First-principles data

Within PBEsol, HfN4SnZn2 (No. 7) is found to have a V/N of 13 Å³/atom.
Within HSE06, cubic Ni$_3$K$_6$Si$_{46}$ (Pm-3, #200) (spin-unpolarized) is found to have a V/N of 20 Å³/atom.
Within r2SCAN+rVV10, monoclinic ordered AgGaTe$_{1.5}$Se$_{0.5}$ (C2, #5) is found to have a V/N of 29 Å³/atom.
Within r2SCAN+rVV10, In2AsP (P-4m2) is found to have a V/N of 27 Å³/atom.
wurtzite GaAs was studied in r2SCAN+rVV10, where its V/N equals 22 Å³/atom. In experiments on GaAs (F-43m), the volume is 22.59 Å³/atom (diffraction).
hexagonal AlBiTeO$_6$ (P-6c2, #188) was studied in r2SCAN, where its V/N equals 13 Å³/atom.
CdZnI4 (I41cd) was studied in r2SCAN+rVV10, where its V/N equals 39 Å³/atom.
Within r2SCAN, hexagonal Re$_2$MoB$_6$ (P6$_3$/mmc, #194) is found to have a V/N of 9 Å³/atom.
Within r2SCAN+rVV10, tetragonal PtCs$_2$Te$_8$Se$_8$ (P-4b2, #117) is found to have a V/N of 34 Å³/atom.
rhombohedral Be$_3$NiCo$_4$GeSi (R3m, #160) was studied in r2SCAN, where its V/N equals 10 Å³/atom.
MgIn2SiP4 (I-42m) was studied in r2SCAN+rVV10, where its V/N equals 23 Å³/atom.
Within PBEsol, Co3BeSi4 (R-3m) is found to have a V/N of 11 Å³/atom.
Ga3AlN4 (P63mc) was studied in r2SCAN, where its V/N equals 11 Å³/atom.
Within r2SCAN+U, monoclinic FeB$_2$P$_3$O$_{12}$ (C2, #5) is found to have a V/N of 11 Å³/atom.
Li5RhIr4 (P-6m2) was studied in r2SCAN+rVV10, where its V/N equals 13 Å³/atom.
tetragonal GaFe$_4$Ti$_2$As (P4/mmm, #123) was studied in r2SCAN, where its V/N equals 12 Å³/atom.
Within PBEsol, cubic GaBe$_3$Ni$_4$ (Im-3m, #229) is found to have a V/N of 10 Å³/atom.
Within r2SCAN, orthorhombic La$_4$Sr$_3$C$_{14}$ (Immm, #71) is found to have a V/N of 18 Å³/atom.
monoclinic OsTlOBr$_4$ (C2/m, #12) was studied in r2SCAN+rVV10, where its V/N equals 24 Å³/atom.
orthorhombic SbBrF$_2$ (Pca2$_1$, #29) was studied in r2SCAN, where its V/N equals 24 Å³/atom.
Within r2SCAN+D4, monoclinic HgBi$_2$S$_4$ (C2/m, #12) is found to have a V/N of 26 Å³/atom.
orthorhombic MnCaNCl (Pmmn, #59) was studied in r2SCAN, where its V/N equals 17 Å³/atom.
Within r2SCAN, Sc5SiS4 (I4/m) is found to have a V/N of 18 Å³/atom.
trigonal AlGa$_2$Pt$_2$ (P3m1, #156) was studied in r2SCAN, where its V/N equals 16 Å³/atom.